Computed values

With DFT-r2SCAN, we obtain for a neutral Se-on-S antisite in Zn4SSe2Te (I-4) (32-atom cell) a mean outward shift of the defect site's first shell of neighbours of 0.087 Å and a largest shift of a host atom of 0.088 Å.
Calculations on Os substituting for Fe (site 1 of 3) in Fe4OF7 (Imm2) (1 in 12) with DFT-HSE06 yield a calculated widest gap near the Fermi level of 0.586 eV, a calculated gap between filled and empty levels of 0.306 eV, a net spin moment of the cell of 3 μB and a largest spin moment on one atom of 3.838 μB.
With r2SCAN+SOC, we obtain for a neutral Si antisite on the Pd site (Si_Pd) in Ba2Pd6SiP (#166) (pure-element reservoirs, 30-atom supercell) (remark: doubtful: it includes the strain energy of another functional's geometry) a formation energy of 1.05 eV.
With DFT-r2SCAN, we obtain for Lu3NiGa2In2Ge (#38) a density of states within about 0.4 eV of the Fermi level of 0.368 states/eV per atom and an energy of mixing from Lu3NiGa2Ge3 and Lu3NiGa2In3 in the P-62m structure of 10.96 meV/atom.
Calculations on NiO (nickel oxide) (#131) with MACE-MPA-0 (machine-learned potential) yield a volume of 11.0 Å³ per atom. Measurements on NiO (Fm-3m) find a volume of 9.11 Å³/atom (diffraction).
Calculations on a Ti substitutional on Y (Ti_Y) (14-fold site) in Y3CTe (#63) (1 of 18 replaced) with v2-sregTM yield a density of states within about 0.4 eV of the Fermi level of 0.723 states/eV per atom.
Calculations on the scandium silver telluride ScAgTe2 (#160) with DFT-r2SCAN yield a volume of 29.3 Å³ per atom.
With PET-OMat-S (machine-learned potential), we obtain for intermetallic Rh3Ru4Ti (#25) an elastic Debye temperature of 455.0 K.
Calculations on intermetallic RhCo3 (#194) with MS-PBEl yield a density of states within about 0.2 eV of the Fermi level of 0.800 states/eV per atom, a spin polarisation near the Fermi level of -54.28 % and a largest spin moment on one atom of 1.872 μB.
With B3PW91, we obtain for a neutral Te-on-I antisite in Ga2Te2BrI (Cm) (36-atom cell) a calculated widest gap near the Fermi level of 1.415 eV, a calculated gap between filled and empty levels of 1.415 eV, a net spin moment of the cell of 1 μB and a largest spin moment on one atom of 0.553 μB.
Calculations on Cu4ZnHgGe2S2Se6 (Cm) with MS2 (remark: doubtful: it includes the strain energy of another functional's geometry) yield a formation energy of -0.26 eV per atom.
Calculations on a Fe substitutional on Ru (Fe_Ru) (site 4 of 4) in intermetallic Ru7Co (#187) (dopant: Fe, 3.57%) with DFT-HSE06 yield a density of states within about 0.4 eV of the Fermi level of 0.641 states/eV per atom, a spin polarisation near the Fermi level of 0.94 %, a net spin moment of the cell of 10.56 μB and a largest spin moment on one atom of 3.389 μB.
With r2SCAN+D3(BJ), we obtain for the yttrium indium nitride Y2InN (#63) a volume of 20.2 Å³ per atom.
With DFT-r2SCAN, we obtain for the (0001) face of copper hafnium phosphide Cu2HfP2 (#164) (12.1 Å thick) a calculated band gap of 0.00 eV.
Calculations on a sheet of Ga6Se5S with HISS (remark: doubtful) yield an electron affinity of 3.30 eV.
With BEEF-vdW, we obtain for Sn5CdTe5Se (#8) (remark: doubtful: it includes the strain energy of another functional's geometry) a formation energy of -0.31 eV per atom.
With DFT-r2SCAN, we obtain for the (100) face of Pb3Sn2S4Se (#107) (8.3 Å thick) an ionization energy of 4.41 eV.
With DFT-HSE06, we obtain for the (101) surface of Ta2Ru3Al (P4/mmm) (8.8 Å film) a calculated band gap of 0.00 eV.
With rVV10, we obtain for a sheet of Ge2Bi2S5 (P-3m1) (1 layer) a calculated band gap of 0.85 eV.
With HISS, we obtain for the (10-10) surface of Sc3RhIn3Sn2 (P-62m) (12.7 Å film) a calculated band gap of 0.00 eV.
With WC, we obtain for RbNiBr3 (rubidium nickel tribromide) (#194) (remark: not the ground state) a magnetic moment of 0.40 μB per atom.
With DFT-r2SCAN, we obtain for La5PSe4 (#139) a lattice constant a of 4.309 Å and a lattice constant c of 30.50 Å.
With optB88-vdW, we obtain for the magnesium lanthanum palladium arsenide MgLa2Pd3As4 (#115) a density of states within about 0.4 eV of the Fermi level of 0.338 states/eV per atom.
Calculations on an ultrathin sheet of indium niobium oxide InNbO3 (#148) (2-layer) with rVV10 yield an ionization energy of 4.54 eV.
Calculations on ordered Mg0.5Zn0.5Te0.125Se0.875 (#6) with PET-OMat-S+D3(BJ) (machine-learned potential) yield a formation energy of -0.89 eV per atom.
With DFT-PBEsol, we obtain for Cl substituting for F (site 3 of 3) in BaSn2F5I (Pmma) (1 in 20) a calculated widest gap near the Fermi level of 2.371 eV and a calculated gap between filled and empty levels of 2.371 eV.
With PBEsol+DMFT, we obtain for Mn substituting for Fe in ZrFe4Au (F-43m) (1 in 16) a largest lasting moment of a d shell in the paramagnet of 2.943 μB and a largest instantaneous moment of a d shell of 3.270 μB.
With r2SCAN+rVV10, we obtain for a Sn substitutional on Sb (Sn_Sb) (4-fold site) in lanthanum iridium nickel antimonide La2IrNi4Sb3 (#115) (dopant: Sn, 16.7%) a density of states within about 0.4 eV of the Fermi level of 0.865 states/eV per atom.
With DFT-PBEsol, we obtain for a (100) film of Sc5HfN4 (about 13 Å thick (on the ordered crystal's own axes), with In for the outermost Sc) a density of states within about 0.2 eV of the Fermi level of 0.316 states/eV per atom.
With DFT-HSE06, we obtain for the (10-10) face of magnesium indium arsenide MgIn2As2 (#194) (10.5 Å thick) (remark: doubtful: it includes the strain energy of another functional's geometry) a surface energy of 0.99 J/m².
With HISS, we obtain for a Cd substitutional on In (Cd_In) in ordered PdIn0.75Al0.25 (#146) (1 of 12 replaced) a density of states within about 0.4 eV of the Fermi level of 0.275 states/eV per atom.
With GAM, we obtain for the (110) face of intermetallic CoNi3Cu2 (#99) (3.5 Å thick) (remark: doubtful: it includes the strain energy of another functional's geometry) a surface energy of 1.99 J/m².